Calculated properties

compound, space group, system, theory, remark, result, measured
Ti2Pt3Se10, P-3m1, -1.5% biaxial strain in the (11-20) plane, PBE+D3(BJ), doubtful, DOS within ~0.4 eV of EF 0.308 states/eV per atom, -
HgLi₄GeO₄, "C2/m, No. 12", -, SevenNet-0 (machine-learned potential), without LO-TO splitting, highest Γ-point phonon frequency 683 cm⁻¹, -
SiSn, "Fm-3m, No. 225", -, GFN1-xTB (tight binding), -, relative total energy (P3m1 phase taken as zero) -177.3 meV/atom, -
Ga₂Mg₂O₅, "P2₁/m, No. 11", -, SevenNet-l3i5+D3(BJ) (machine-learned potential), -, bulk modulus B0 106 GPa, -
zinc-blende SiGe, "F-43m, No. 216", -, RPBE, -, G_Hill 53.99 GPa; VRH Young's modulus 128.7 GPa; second-order elastic constant C11 124.4 GPa; second-order elastic constant C12 42.29 GPa; second-order elastic constant C44 64.88 GPa, -
TiSiO4, P2, -2.4% uniaxial strain along [010], r²SCAN, -, longest O bond length in the first coordination shell 1.816 Å; average transverse strain 0.084 %, -
AgPtCoRu, "Pmmm, No. 47", at 1.5 GPa, LDA (VWN), -, net spin moment 0.66 μB per atom, -
GeSiO₄, "C2, No. 5", at 12 GPa, PBE0@PBE, -, computed energy band gap 7.00 eV, -
PbGe₂SiO₈, "P3, No. 143", -, PBE, -, volumetric mass density 3.632 g cm⁻³; average distance from each atom to its closest neighbor 1.725 Å; a 5.313 Å; cell length c 9.509 Å; Pb-site bond length averaged over the 4 nearest neighbours 2.060 Å, -
delafossite ScCuO2, R-3m, -, r2SCANh, -, computed energy band gap 3.31 eV, "optical gap 3.88 eV (3-layer polytype, powder, UV-vis absorption spectra)"
InNi₄Ge, "P-6m2, No. 187", -, BLYP, doubtful: it includes the strain energy of another functional's geometry, ΔHf 0.07 eV/atom, -
AlBP₂, "P-6m2, No. 187", -, PBE+D3, -, V/N 23.9 A^3/atom, -
Pb₈S₆SeTe, "R-3m, No. 166", "under uniaxial strain of -1.5% in the [0001] direction, other dimensions fixed", SCAN, -, electron band mass 0.15 m0, -
L11 PtCu, R-3m, -1% biaxial strain in the (0001) plane, PBE, -, V/N 14.0 A^3/atom, -
Cu₂LaBaO₆, "P4/mmm, No. 123", -, PBEsol, doubtful, DOS within ~0.2 eV of EF 0.389 states/eV per atom, -
Fe4Co4CN, P4/mmm, -, MACE-MPA-0 (machine-learned potential), -, bulk modulus B0 207 GPa, -
Fe₅Mn₅B₄Si₂, "Cm, No. 8", -, PBEsol, -, minimum first-shell distance around Fe 2.110 Å; longest Fe bond length in the first coordination shell 2.530 Å, -
NbN, "Fm-3m, No. 225", -, PBE, -, V/N 10.8 A^3/atom, volume 10.52 Å³/atom (diffraction)
AlBNAs, "P-6m2, No. 187", -, LDA, -, electron band mass 0.15 m0, -
Mg₂GeSiN₄, "Pc, No. 7", at 10 GPa, PBEsol, -, static εr 8.4, -
AlB2-type NbB₂, "P6/mmm, No. 191", -, PET-OMat-S (machine-learned potential), -, lowest zone-centre optic mode frequency (negative when imaginary) 406.4 cm⁻¹, -
ReNBr, "P-6m2, No. 187", -, PBEsol, -, DOS within ~0.2 eV of EF 0.642 states/eV per atom, -
MoSTe, "P6₃mc, No. 186", -, HSEsol, -, computed energy band gap 0.78 eV, -
NbRuSr₂O₆, "P4/mmm, No. 123", -, PBEsol, -, net spin moment 0.11 μB per atom, -